K$_3$ClI$_2$ [P$\bar{3}$m1] / MACE-MPA-0 (machine-learned potential) / bulk elastic modulus 13 GPa
Mo$_3$Zn [Pm$\bar{3}$n] / r²SCAN / λ 0.646 / average distance an electron travels between collisions at 300 K 2.289 nm
Nb$_2$Si [I4/mcm] / r2SCAN-L / E$_{form}$ -0.56 eV atom⁻¹
CuAg$_3$ [Pm$\bar{3}$m] / EAM (force field) / v$_L$ (polycrystal) 4.114 km s⁻¹ / transverse sound velocity v$_t$ of the polycrystalline aggregate 1.953 km s⁻¹ / Debye temperature from elastic constants 259.5 K
rock-salt TaC [Fm$\bar{3}$m], uniaxial strain ε = +1.5% along [110] / HSE / V/N 11.1 Å³ per atom [observed: unstrained TaC (Fm-3m): volume 11.04 Å³/atom (diffraction)]
AlB2-type ZrB$_2$, +1.5% shear deformation between [0001] and [1$\bar{1}$00] / r²SCAN (remark: doubtful) / free-carrier plasma energy averaged over all directions 4.588 eV
ScZrCu2Ga2 [P-6m2] / GGA-PBEsol / density of states N(E) averaged over approximately E$_F$ ± 0.2 eV 0.693 states/eV per atom / shear modulus (VRH average) 63.19 GPa / Hill-averaged Young's modulus 160.0 GPa / c$_{11}$ 221.5 GPa / c$_{12}$ 77.48 GPa / c$_{13}$ 80.76 GPa
CsRbMg$_2$As$_2$ [P4mm] / GGA-PBEsol / calculated energy band gap 1.13 eV